Computed values

[HSE12s] Pt2Mo-type VNi₂, +1.6% biaxial strain parallel to (010): average volume per atom = 11.0 Å3/atom; vs experiment: unstrained VNi2 (Immm): volume = 11.57 Å³/atom (diffraction)
[HSE] PbTa₂O₆ (lead metatantalate) [C2/m]: computed min. direct gap = 4.801 eV, Voigt–Reuss–Hill shear modulus = 49.58 GPa, modulus of elasticity (Hill average) = 128.0 GPa, Hill-averaged Poisson ratio = 0.290, longitudinal acoustic velocity (polycrystalline average) = 4.520 km s⁻¹, transverse acoustic velocity v_T in polycrystalline form = 2.457 km s⁻¹
[r²SCAN] MgLaCoAl₂ [P4/mmm]: average volume per atom = 19.9 Å3/atom
[r2SCAN+rVV10+SOC] wulfenite (lead(II) molybdate): computed min. direct gap = 2.984 eV
[r2SCAN-L] ordered TaGe₀.₇₅Sn₀.₂₅ [Pm]: average volume per atom = 19.3 Å3/atom
[r2SCAN+D3(BJ)-ATM] CuSn [P6/mmm]: ΔH_f = 0.11 eV atom⁻¹
[GGA-PBEsol] CuHg₂GaS₄ [I-42m]: Voigt–Reuss–Hill shear modulus = 23.37 GPa, modulus of elasticity (Hill average) = 63.23 GPa, c11 = 87.88 GPa, c12 = 60.14 GPa, c13 = 63.37 GPa, c33 = 96.00 GPa
[GGA-PBEsol] wurtzite boron arsenide [P6₃mc]: average volume per atom = 13.5 Å3/atom; vs experiment: BAs (F-43m): volume = 13.63 Å³/atom (diffraction)
[r²SCAN] In2Sc3N5 [C2/m]: ΔH_f = -1.26 eV atom⁻¹
[GGA-PBEsol] ZrPt5As [P4/mmm]: average volume per atom = 16.3 Å3/atom
[PET-OMat-S (machine-learned potential)] Ca₂Rh₃Li [R-3m]: incompressibility = 82 GPa
[HSE] Sr6SiGeO2 [Imm2], at 2 GPa (remark: without LO-TO splitting): top zone-centre optical mode = 367 1/cm
[GGA-PBEsol] MgNi₄Sb [F-43m]: incompressibility = 151 GPa
[GGA-PBEsol] AuZn₂AlTe₄ [I-42m], lattice parameters set to AgZn₂AlTe₄ values (remark: doubtful): total (electronic + ionic) dielectric constant = 13.4
[r²SCAN] Mg₃Al [Pm-3m]: computed energy gap = 0.00 eV
[HSE] Zr₆AlGa₂C₃ [C2/m]: electronic DOS in a window of about ±0.4 eV centered on the Fermi energy = 0.275 states/eV per atom, highest Γ-point phonon frequency of the simulation cell = 601.8 1/cm, mixing enthalpy with respect to R-3m Zr₂GaC and R-3m Zr₂AlC = 3.021 meV per atom